Computed values

Compound & Space group & Case & Method & Remark & Maximum zone-center phonon frequency (no LO-TO splitting) [cm^-1] & expt. \\
\hline
L12 Pd3Sn & Pm-3m & +2% biaxial strain in the (110) plane & r2SCAN & without LO-TO splitting & 199 & - \\
orthorhombic Ru$_3$Ni$_2$ & Cmmm & - & HSE06 & without LO-TO splitting & 301 & - \\
orthorhombic ordered RbLiTe$_{0.5}$Se$_{0.5}$ & Imma & +2% uniaxial strain along [001], other dimensions held & r2SCAN & without LO-TO splitting & 335 & - \\
hexagonal gallium phosphide & P-6m2 & - & PBEsol & without LO-TO splitting & 228 & GaP (F-43m): highest zone-centre phonon 364.8 cm⁻¹ (far-infrared ellipsometry) \\
orthorhombic K$_3$F$_2$Br & Immm & +4.5% uniaxial strain along [100] & PBEsol & without LO-TO splitting & 223 & - \\
trigonal actinium oxide & P-3m1 & at 12 GPa & PBEsol & without LO-TO splitting & 443 & - \\
rhombohedral titanium(IV) nitride & R-3m & on the lattice of Hf3N4 & PBEsol & without LO-TO splitting & 556 & - \\
tetragonal WPtCd & P4/nmm & +3% biaxial strain in the (001) plane & HSE06 & without LO-TO splitting & 210 & - \\
rhombohedral bismuth selenide & - & +2.4% uniaxial strain along [11-20] & rVV10 & without LO-TO splitting & 166 & unstrained Bi2Se3 (R-3m): highest zone-centre phonon 174.5 cm⁻¹ (single crystal, Raman scattering) \\
tetragonal ordered MgS$_{0.8}$Se$_{0.2}$ & I4/mmm & - & PBEsol & without LO-TO splitting & 347 & - \\
rhombohedral Hf$_2$Mn$_3$Fe & R-3m & -1% uniaxial strain along [0001] & SevenNet-l3i5 (machine-learned potential) & without LO-TO splitting & 269 & - \\
cubic silicon diselenide & Pa-3 & - & MACE-MPA-0 (machine-learned potential) & without LO-TO splitting & 242 & SiSe2 (bulk chain structure of edge-sharing tetrahedra, Ibam): highest zone-centre phonon 515 cm⁻¹ (Raman) \\